First-principles data

zinc antimonate(001) surface (#136), 18.7 Å thick by PBE+D3(BJ) => ionization energy 6.84 eV
zincblende indium(III) antimonide by PET-OMAD-S+D3(BJ) (machine-learned potential) => volume 33.3 Å³/atom; vs lab value: volume = 33.98 Å³/atom (diffraction)
arsenic(III) telluride (#12), two-dimensional structure, 2L by PBEsol+D3 => ionization energy 4.75 eV
Y₂CO(101̄0) surface (#166), 4.0 Å thick by r2SCAN => work function 3.23 eV
WSeTe (#160), two-dimensional structure, thickness 1 layer by PBE+D3(BJ) => energy of formation -0.16 eV/atom
cesium monoxide(112̄0) surface (#166), 10.6 Å thick by PBE => electron affinity 1.57 eV; vs lab value: Cs2O (R-3m): electron affinity = 0.6 eV (approximate)
TiGaAl (#109), Ti_{Al}⁰ center (next to 2 Al, 6 Ga and 4 Ti), calculated in a cell of 24 atoms by PBE => density of states within about 0.4 eV of the Fermi level 0.513 states/eV per atom
KTiZr₂O₆ (#38) by PBEsol => volume 19.0 Å³/atom
SnGe₆Si₃ (#160), Oᵢ⁰ center, calculated in a cell of 30 atoms by r2SCAN => density of states within about 0.4 eV of the Fermi level 0.044 states/eV per atom
Bi₄Se₃Te₃ (#8), Ge_{Bi} center (site 3 of 4), 1 in every 12 substituted by HSE06 => calculated widest gap near the Fermi level 0.253 eV, calculated gap between filled and empty levels 0.000 eV
Ge3Si5 (Amm2), neutral Si vacancy (next to 2 Ge and 2 Si), 32-atom cell by r2SCAN => calculated gap between filled and empty levels 0.000 eV
GaAlNP(010) surface (#8), 5.2 Å thick by WC => ionization energy 5.22 eV